Computed values

orthorhombic ordered LuFe$_2$Sn$_{0.5}$Ge$_{0.5}$Si (Amm2, #38) / r²SCAN / site magnetic moment (max.): 2.64 μB / magnetisation μ$_{0M}$: 0.71 T / magnitude of the spin polarisation P at the Fermi energy: 24 % / lowest energy among non-FM spin configurations, referenced to FM: 6.4 meV per magnetic atom
TiC6 (P6/mmm) / r²SCAN / site magnetic moment (max.): 1.01 μB / magnetisation μ$_{0M}$: 0.00 T / magnitude of the spin polarisation P at the Fermi energy: 0.00 % / lowest energy among non-FM spin configurations, referenced to FM: -36 meV per magnetic atom
orthorhombic InTiF$_4$ (indium titanium fluoride) (Pnma, #62) / r2SCAN+U (remark: the magnetic order is undecided) / site magnetic moment (max.): 0.71 μB / magnetisation μ$_{0M}$: 0.12 T / lowest energy among non-FM spin configurations, referenced to FM: 0.0 meV per magnetic atom
monoclinic MnAg$_2$CO$_2$F$_6$ (C2/m, #12) / r²SCAN (remark: the magnetic order is undecided) / site magnetic moment (max.): 2.49 μB / magnetisation μ$_{0M}$: 0.22 T / lowest energy among non-FM spin configurations, referenced to FM: 0.0 meV per magnetic atom
hexagonal Mn$_4$Co$_3$Ge (manganese cobalt germanide) (P-6m2, #187) / r²SCAN / site magnetic moment (max.): 3.94 μB / magnetisation μ$_{0M}$: 1.28 T / magnitude of the spin polarisation P at the Fermi energy: 15 % / lowest energy among non-FM spin configurations, referenced to FM: -109 meV per magnetic atom
orthorhombic Sr$_3$RhO$_5$ (strontium rhodium oxide) (Pnnm, #58) / r²SCAN (remark: the magnetic order is undecided) / site magnetic moment (max.): 0.51 μB / magnetisation μ$_{0M}$: 0.09 T / magnitude of the spin polarisation P at the Fermi energy: 100 % / lowest energy among non-FM spin configurations, referenced to FM: 0.0 meV per magnetic atom
orthorhombic ordered CrSeI$_{0.5}$Br$_{0.5}$ (Imm2, #44) / r2SCAN+rVV10 (remark: the magnetic order is undecided) / site magnetic moment (max.): 2.98 μB / magnetisation μ$_{0M}$: 0.46 T / lowest energy among non-FM spin configurations, referenced to FM: 0.0 meV per magnetic atom
orthorhombic NiCo$_3$S$_4$ (nickel cobalt sulfide) (Pmn2$_1$, #31) / r2SCAN+rVV10 (remark: the magnetic order is undecided) / site magnetic moment (max.): 2.12 μB / magnetisation μ$_{0M}$: 0.08 T / magnitude of the spin polarisation P at the Fermi energy: 98 %
Fe3Co3Zn2 (R-3m) / r²SCAN / site magnetic moment (max.): 2.99 μB / magnetisation μ$_{0M}$: 1.67 T / magnitude of the spin polarisation P at the Fermi energy: 45 % / lowest energy among non-FM spin configurations, referenced to FM: 142.6 meV per magnetic atom
orthorhombic Ag$_2$NiF$_4$ (silver nickel fluoride) (Pbam, #55) / HSE06 (remark: the magnetic order is undecided) / site magnetic moment (max.): 1.75 μB / magnetisation μ$_{0M}$: 0.00 T / lowest energy among non-FM spin configurations, referenced to FM: 0.0 meV per magnetic atom
orthorhombic SrMn$_2$As$_2$ (strontium manganese arsenide) (Pnma, #62) / r²SCAN / site magnetic moment (max.): 3.99 μB / magnetisation μ$_{0M}$: 0.00 T / lowest energy among non-FM spin configurations, referenced to FM: -341 meV per magnetic atom; vs expt.: SrMn2As2 (trigonal CaAl2Si2-type, P-3m1): ordered moment 3.6 μB (for Mn, neutron diffraction)
orthorhombic VNi$_3$P$_3$ (vanadium nickel phosphide) (Pbam, #55) / r2SCAN+rVV10 / site magnetic moment (max.): 1.02 μB / magnetisation μ$_{0M}$: 0.00 T / magnitude of the spin polarisation P at the Fermi energy: 0.00 % / lowest energy among non-FM spin configurations, referenced to FM: -39 meV per magnetic atom
tetragonal Ta-Mn-Co compound TaMn$_3$Co$_4$ (I4/mmm, #139) / revTPSS / site magnetic moment (max.): 2.65 μB / magnetisation μ$_{0M}$: 0.30 T / magnitude of the spin polarisation P at the Fermi energy: 11 %
Mg3MnScN4 (Cm) / HSE06 / site magnetic moment (max.): 3.39 μB / magnetisation μ$_{0M}$: 0.00 T / lowest energy among non-FM spin configurations, referenced to FM: -24 meV per magnetic atom
orthorhombic NiScRhO$_5$ (nickel scandium rhodium oxide) (Pbam, #55) / r2SCAN+U / site magnetic moment (max.): 1.40 μB / magnetisation μ$_{0M}$: 0.00 T / magnitude of the spin polarisation P at the Fermi energy: 100 %
trigonal EuTiCr$_3$As$_5$ (europium titanium chromium arsenide) (P3m1, #156) / r²SCAN (remark: the magnetic order is undecided) / site magnetic moment (max.): 6.74 μB / magnetisation μ$_{0M}$: 0.28 T / magnitude of the spin polarisation P at the Fermi energy: 46 % / lowest energy among non-FM spin configurations, referenced to FM: -56 meV per magnetic atom